{"formula": "(130) W4YC4 surface", "sg": "I4/m, tetragonal", "xc": "DFT (r2SCAN)", "surface energy σ [J m⁻²]": 2.14}
{"formula": "VCuTlCs2Te4", "sg": "Pna2_1, orthorhombic", "xc": "DFT (r2SCAN)", "formation enthalpy [eV atom⁻¹]": -0.73}
{"formula": "AlLuTeO6", "sg": "P312, trigonal", "xc": "DFT (r2SCAN)", "cell volume per atom [Å³ per atom]": 11.5}
{"formula": "CdIn2GeN4", "sg": "I-42m", "xc": "hybrid DFT (HSE06)", "calculated band gap Eg [eV]": 1.15}
{"formula": "Li5MgPd3GeSb2", "sg": "Imm2", "xc": "r2SCAN+rVV10, from the optical spectrum", "plasma frequency ωp of the free electrons [eV]": 5.35}
{"formula": "In2BaP2", "sg": "P6_3/mmc, hexagonal", "case": "start: r²SCAN, carriers: holes", "xc": "G0W0 from r2SCAN", "G0W0 hole effective mass along the lightest direction [m_0]": 0.08, "mh* (G0W0, heaviest direction) [m_0]": 0.43, "assured valence-band density of states effective mass in the G0W0 approximation [m_0]": 0.23, "p-type Fermi surface complexity factor Nv*K* from G0W0": 1.5, "assured hole Fermi-surface complexity factor Nv*K* at the G₀W₀ level": 1.5}
{"formula": "Mo7CrTe16", "sg": "P-6m2, hexagonal", "xc": "HSE06, on the structure from r2SCAN+rVV10, of the electrons alone, at long wavelengths", "optical birefringence from the HSE06 hybrid functional": 1.484, "refractive index from the HSE06 hybrid functional": 3.973}
{"formula": "(101) Al5ZrHfSi surface", "sg": "Imm2, orthorhombic", "xc": "DFT (r2SCAN)", "surface energy σ [J m⁻²]": 1.57}
{"formula": "rock-salt TaC", "xc": "HSE06, intrinsic part, bands filled at 300 K", "spin-Hall conductivity (SHC) at the HSE06 level [ħ/e S/cm]": -246, "σSH (HSE06, spin ∥ spin current) [ħ/e S/cm]": 0}
{"formula": "(100) Sn2Au2TiCa surface", "sg": "I-42d, tetragonal", "xc": "DFT (r2SCAN)", "surface energy σ [J m⁻²]": 1.14}
{"formula": "(105) Pd2BaGe2 surface", "sg": "I4/mmm, tetragonal", "xc": "DFT (PBEsol)", "surface energy σ [J m⁻²]": 0.79}
{"formula": "Si2CS2", "sg": "I-4m2, tetragonal", "xc": "rev-vdW-DF2", "net magnetic moment μ [μ_B/atom]": 0.00}
{"formula": "G-type Nd2Si2O7", "sg": "P21/c", "case": "temperature: 300", "xc": "Boltzmann equation in r2SCAN", "average κL (r2SCAN, 300 K) [W/(m·K)]": 1.45, "smallest eigenvalue of the κL tensor at room temperature (r2SCAN-BTE) [W/(m·K)]": 1.40, "max-to-min anisotropy ratio of the phonon thermal conductivity at room temperature from r²SCAN BTE calculations": 1.11, "⟨Γ/ω⟩ (phonon BTE, r2SCAN, 300 K) [%]": 2.95, "proportion of κL due to wave-like phonon tunnelling at room temperature (Boltzmann equation, r2SCAN) [%]": 32.21, "observed": "Nd2Si2O7 (P41): thermal conductivity = 1.2 W/(m K) (polycrystal, 295 K, steady-state thermoreflectance)"}
{"formula": "WB", "sg": "P-6m2, hexagonal", "xc": "DFT (r2SCAN)", "formation enthalpy [eV atom⁻¹]": 0.13, "observed": "WB (α, tetragonal Bg α-MoB-type, I41/amd): formation enthalpy = -63 kJ/mol, or -0.326 eV/atom (298 K)"}
{"formula": "Cd2GaAsS2", "sg": "P3m1", "xc": "r2SCAN+rVV10", "shear modulus [GPa]": 24, "E-modulus [GPa]": 64}
{"formula": "ZrSe2S", "sg": "P2_1/m, monoclinic", "xc": "hybrid DFT (HSE06)", "calculated direct gap Eg^dir [eV]": 1.39}
{"formula": "Sn4ZnCu3Lu4", "sg": "P6_3/mmc, hexagonal", "xc": "DFT (r2SCAN)", "shear modulus [GPa]": 55, "E-modulus [GPa]": 136}
{"formula": "TiSi39C40", "sg": "Pm, monoclinic", "xc": "Meep, on r2SCAN with the gap of HSE06", "flat-lens zone efficiency η under 532 nm illumination [%]": 68}
{"formula": "InMg2SbTe2", "sg": "Pmn2_1, orthorhombic", "xc": "r2SCAN+rVV10", "K0 [GPa]": 40}
{"formula": "Sn2ZrO6", "sg": "Cmmm, orthorhombic", "xc": "DFT (r2SCAN)", "shear modulus [GPa]": 98, "E-modulus [GPa]": 254}
{"formula": "GaInTl2Te4", "sg": "C2/c, monoclinic", "xc": "r2SCAN+rVV10", "K0 [GPa]": 23}
{"formula": "IrCoSe3", "sg": "P2_1/c, monoclinic", "xc": "r2SCAN+rVV10", "net magnetic moment μ [μ_B/atom]": 0.00}
{"formula": "LaGdAl2O6", "sg": "R32", "case": "(01-15) surface", "xc": "DFT (r2SCAN)", "surface energy σ [J m⁻²]": 1.65}
{"formula": "CuN3", "sg": "I4_1/amd, tetragonal", "xc": "hybrid DFT (HSE06)", "calculated direct gap Eg^dir [eV]": 2.04, "observed": "CuN3 (I41/a): band gap = 4.17 eV"}
{"formula": "ZnAg4Pt2", "sg": "I4/mmm, tetragonal", "xc": "DFT (r2SCAN)", "ρ [g/cc]": 13.13, "formation energy ΔEcp relative to the most competing phases [meV atom⁻¹]": 5, "cohesion energy [eV atom⁻¹]": 3.66, "N(EF) [per eV per atom]": 0.28}
{"formula": "K2SiS4", "sg": "P-1, triclinic", "xc": "DFT (r2SCAN)", "cell volume per atom [Å³ per atom]": 29.6}
{"formula": "V7SbO20", "sg": "P1, triclinic", "xc": "r2SCAN+rVV10", "total (electronic + ionic) dielectric constant": 32.1}
{"formula": "Fe2BaO4", "sg": "P2_1, monoclinic", "xc": "r2SCAN+U", "Debye sound velocity [km/s]": 2.77, "maximum sound velocity over all directions [km/s]": 5.15, "minimum sound velocity over all directions [km/s]": 2.11, "acoustic impedance Z (polycrystal) [MRayl]": 22.1, "Cahill minimum thermal conductivity κ_min at room temperature [W/(m·K)]": 0.78}
{"formula": "Zr2BS MAX phase", "case": "spin-orbit: if heavy", "xc": "DFT (r2SCAN)", "minimum over directions of the phonon-limited resistivity ρ at room temperature (r2SCAN, with SOC correction if any) [micro-ohm cm]": 19.62, "resistivity anisotropy ρ_max/ρ_min (r2SCAN, with any spin-orbit correction)": 7.99, "phonon-limited electrical resistivity at 77 K from the Ziman formula [micro-ohm cm]": 2.78, "(1/ρ)(dρ/dT) of the phonon-limited resistivity at room temperature in r2SCAN with any SOC correction [% per K]": 0.423, "r2SCAN Drude scattering time τ of electrons at room temperature, including any SOC correction [fs]": 10.7, "r2SCAN plasma energy including any spin-orbit correction [eV]": 4.07}
{"formula": "tetragonal TlSe", "xc": "r2SCAN+rVV10", "calculated band gap Eg [eV]": 0.14, "observed": "band gap = 0.73 eV (tetragonal, single crystal, indirect, optical absorption)"}
{"formula": "WTi10MgO24", "sg": "Immm, orthorhombic", "case": "gap: HSE06, wavelength: 223, period: 90, width: 27, height: 135", "xc": "Meep, on r2SCAN with the gap of HSE06", "extinction ratio of the wire-grid polarizer at 223 nm [dB]": 48.5, "optical transmittance of the wire grid at a wavelength of 223 nm [%]": 42}
{"formula": "CaLi2Ge2Te4", "sg": "R-3m, rhombohedral", "xc": "r2SCAN+rVV10", "K0 [GPa]": 42}